Computed values

ordered AgCl0.5Br0.5 [R-3m], (11-20) surface plane, t_film = 3.9 Å; HSE06@PBE; calculated Eg 3.0 eV
CrFeSb2 [P-3m1], (10-10) surface, 3.4 Å film; GGA-PBEsol; calculated Eg 0.0 eV
MoReS4 [Cm], 2D form, 1 ML; GGA-PBE; calculated Eg 0.0 eV
Li2ScInO4 [I-4m2], (100) surface plane, t_film = 10.6 Å; HSE06; calculated Eg 4.0 eV
MoSSe [Pm], sheet, 1 layer; PBE+D3(BJ); calculated Eg 1.7 eV [experiment: MoSSe (P3m1): band gap = 1.96 eV (film, 1 layer, 13 K, scanning tunnelling spectroscopy)]
MnZnS2 [P3m1]; HSE06 (remark: not the ground state); calculated Eg 2.3 eV
rock-salt RbH [Fm-3m], (110) surface, 6.3 Å film; PBE+D3(BJ); calculated Eg 1.9 eV [experiment: bulk RbH (Fm-3m): band gap = 4.91 eV (powder, optical transmission)]
In5GaSe6 [Cm], 2D form, layer count 2; HSE06@PBE; calculated Eg 1.7 eV
ordered Zr0.5Ti0.5N [P4/mmm], (110) surface plane, t_film = 8.8 Å; GGA-PBE; calculated Eg 0.0 eV
ordered SnSe0.75S1.25 [Cm], 2D form, layer count 2; HSE06; calculated Eg 1.6 eV [experiment: bulk SnSe0.75S1.25 (alloy, P-3m1): optical gap = 1.71 eV (300 K, piezoreflectance)]
ZrTiSi2 [Pmn21], (010) surface, 6.8 Å film; PW91; calculated Eg 0.0 eV
TiSi [Fm-3m]; rev-vdW-DF2; calculated Eg 0.0 eV [experiment: TiSi (Pnma): band gap = 0 eV (metallic, no gap)]
In2PAs [P3m1]; BLYP (remark: doubtful: the gap is so narrow that the bands may be crossed or inverted); calculated Eg 0.1 eV
Zr2Ni [I4/mcm]; r²SCAN; calculated Eg 0.0 eV [experiment: band gap = 0 eV (a metal, no gap)]
rock-salt LiCl [Fm-3m]; GW (G0W0@PBEsol); calculated Eg 9.1 eV [experiment: band gap = 9.4 eV (rock salt, mostly low-temperature values)]
TiGeO4 [Cmmm], (100) surface plane, t_film = 9.6 Å; HSE06; calculated Eg 2.7 eV